Computed values

We ran B3PW91 on ordered In$_{0.6}$Ga$_{0.4}$P$_{0.4}$Sb$_{0.6}$ (R3m) (remark: doubtful: the run may have ended in a false, metastable or unconverged electronic or spin state) and found that its theoretical energy gap is 0.43 eV.
We ran DFT (LDA) on Ag1 Ge1 Hg1 Na1 S1 Se3 (P1) and found that its theoretical energy gap is 0.17 eV.
When Ga1 Mo1 Nb1 Ti1 (Cmm2) is calculated with hybrid DFT (HSE06), the theoretical energy gap is 0.00 eV.
When ordered Si$_{0.125}$Ge$_{0.875}$ (P$\bar{4}$m2) (under an applied pressure of 4 GPa) is calculated with DFT (r2SCAN), the theoretical energy gap is 0.58 eV.
When CaIr2BP (I4mm) is calculated with MS-B86bl, the theoretical energy gap is 0.00 eV.
We ran PBEsol+DMFT on Mo1 Ta5 (C2/m) and found that its theoretical energy gap is 0.00 eV.
When Al1 Ga1 In1 P3 (P6$_{3}$mc) is calculated with hybrid DFT (HSE06), the theoretical energy gap is 1.82 eV.
When ScNb3Zr2 (P-62m) is calculated with r2SCAN-L, the theoretical energy gap is 0.00 eV.
We ran DD-RSH-CAM on ordered In$_{0.5}$Al$_{0.5}$P (P$\bar{4}$m2) (under biaxial strain of +0.5% in the (110) plane) and found that its theoretical energy gap is 2.22 eV. Experimentally, In0.5Al0.5P (alloy, F-43m) has a smallest direct gap of 2.69 eV (film, 5 K).
When In1 La5 (P4/mmm) is calculated with DFT (PBEsol), the theoretical energy gap is 0.00 eV.
When ordered Mg$_{0.5}$Cd$_{0.5}$Se (R3m) is calculated with SCAN, the theoretical energy gap is 1.62 eV.
When S3 Zr1 (P2$_{1}$/m) is calculated with HSE06+D3(BJ), the theoretical energy gap is 1.90 eV. Experiment gives S3 Zr1 (P21/m) an optical gap of 2.08 eV (ZrSe3 type, single crystal, indirect exciton gap, E perpendicular to b, optical absorption).